{"formula": "CoRuMo₂", "sg": "P4/mmm", "xc": "r2SCAN", "remark": "without LO-TO splitting", "highest-frequency Γ mode without LO–TO splitting [cm⁻¹]": 253}
{"formula": "FeB-type titanium monosilicide", "case": "+1.6% axial strain in the [010] direction", "xc": "r2SCAN", "maximum first-shell Si–neighbour separation r_max [Å]": 2.739, "strain averaged over the two transverse directions [%]": -0.441}
{"formula": "BaSrZrTiO6", "sg": "F-43m", "case": "-1% biaxial strain in the (001) plane", "xc": "rigid-ion Morse (force field)", "atomic volume [Å^3/atom]": 13.3}
{"formula": "GeSiO₄", "sg": "C2", "xc": "HSE06", "calculated bandgap energy [eV]": 6.20}
{"formula": "MnCdSSe", "sg": "P3m1", "case": "collinear AFM, moments changing sign from one (10-10) plane to the next", "xc": "HSE06", "magnetization M [μ_B/atom]": 0.00}
{"formula": "Zr₃HfO₈", "sg": "P-4m2", "case": "shear strain of +1.8% between the [110] and [001] directions", "xc": "PBEsol", "remark": "doubtful", "hole conductivity effective mass (directional harmonic mean) [m0]": 1.642}
{"formula": "ReMoS₃Se", "sg": "P3m1", "xc": "PBE+D3(BJ)", "magnetization M [μ_B/atom]": 0.09}
{"formula": "vanadium mononitride (VN)", "sg": "P-6m2", "case": "at the lattice parameters of NbN", "xc": "r2SCAN", "mean magnitude of the group velocity on the Fermi surface [10⁵ m/s]": 2.184}
{"formula": "rock-salt caesium fluoride", "sg": "Fm-3m", "xc": "LAK", "atomic volume [Å^3/atom]": 27.1, "measured": "volume 27.11 Å³/atom (diffraction)"}
{"formula": "Ge₃Si₁₁", "sg": "Imm2", "case": "at 6 GPa", "xc": "GFN1-xTB (tight binding)", "calculated bandgap energy [eV]": 0.26}
{"formula": "Ti4HgPbC2", "sg": "P-6m2", "xc": "PBE", "DOS near EF (about ±0.2 eV) [states/eV per atom]": 0.404}
{"formula": "TeSeO₆", "sg": "Pmma", "xc": "PET-OMat-S (machine-learned potential)", "lowest q = 0 optical phonon frequency ν_opt (minus sign if imaginary) [cm⁻¹]": -295.5}
{"formula": "CoTiBi₂O₆", "sg": "Fm-3m", "xc": "r2SCAN", "magnetization M [μ_B/atom]": 0.31}
{"formula": "Ta₂YLaO₈", "sg": "P2", "case": "+2% biaxial strain parallel to (010)", "xc": "PBEsol", "maximum first-shell Ta–neighbour separation r_max [Å]": 2.216, "strain perpendicular to the (010) plane [%]": -1.993}
{"formula": "ReMo₃S₇Te", "sg": "Cm", "case": "+1.5% biaxial strain parallel to (100)", "xc": "PBE+D3(BJ)", "DOS near EF (about ±0.4 eV) [states/eV per atom]": 0.248, "E_strained − E_unstrained [meV/atom]": 5.201, "average in-plane stress (tensile positive) [GPa]": 3.046}
{"formula": "RuSnSr₂O₆", "sg": "I4/m", "xc": "SevenNet-0 (machine-learned potential)", "atomic volume [Å^3/atom]": 13.3}